DFT results

crystal; symmetry; system; method; volume [A^3/atom]; experiment
GaInPSb; P4̄m2; -; mBEEF; 27.3; -
NiAs-type SV; -; P = 2.5 GPa; vdW-DF3-opt1; 12.8; SV (P63/mmc) at ambient pressure: volume = 14.21 Å³/atom (diffraction)
Ag₅Cu₃; P2/m; -; r2SCAN+rVV10; 14.9; -
AlGaLa₄Ru₄; C2; -; PBEsol; 21.2; -
Au₆HfPd; C2; -; PBEsol; 17.0; -
Al₃Cu₁₂Ti; Fmm2; [100] axis strained uniaxially by -0.5%; r2SCAN; 12.2; -
Ti2Mo2Ru; I4/mmm; -; TPSS; 15.1; -
CdCsF₆NiRb; F4̄3m; spin-paired calculation; r2SCAN; 15.5; -
C₅FeO₅; C2/c; P = 8 GPa; rVV10; 11.7; C5FeO5 (C2/c) at ambient pressure: volume = 16.01 Å³/atom (diffraction)
scheelite NbO₄Y; -; -; HSE06; 12.3; NbO4Y (C2/c): volume = 12.36 Å³/atom (diffraction)
ReTa₄Te₁₀; Cm; -; r2SCAN+rVV10; 26.8; -
Ag₃InPd₃Sb; Imm2; +1.2% biaxial strain parallel to (010); r2SCAN; 17.8; -
Hf₃Mn₄Nb; Pmmm; -; MACE-MPA-0 (machine-learned potential); 15.5; -
OS₃Sc₂Sr; Cmc2₁; +1.5% biaxial strain parallel to (001); HSE06; 20.0; -
inverse Heusler CoFe₂Ge; -; -; SevenNet-0 (machine-learned potential); 11.8; -
MoNbS₈W₂; P3m1; -; optB86b-vdW; 18.3; -
OPPtY; P4/nmm; -; PBEsol; 15.7; -
cubic AlLaO₃; Pm3̄m; -1% biaxial strain parallel to (001); PBEsol+D3(BJ); 10.4; unstrained AlLaO3 (Pm-3m): volume = 11.08 Å³/atom (diffraction)
PdTl6; P4/mmm; -; SevenNet-l3i5 (machine-learned potential); 29.3; -
Pb4Bi2O; I4/mmm; -; PBEsol; 28.5; -
Cu4Zn2SiGeS8; C2; +2% uniaxial strain along [010]; r2SCAN; 18.3; -
S₆Se₂Sn₃Ti; C2; +1.6% biaxial strain parallel to (100); PET-OMat-S (machine-learned potential); 24.7; -
orthorhombic IrSi; -; [010] axis strained uniaxially by +4.5%; r2SCAN; 14.4; unstrained IrSi (Pnma): volume = 13.99 Å³/atom (diffraction)
V2PdAuS4; P312; +1% uniaxial strain along [0001]; CHGNet 0.3.0 (machine-learned potential); 16.5; -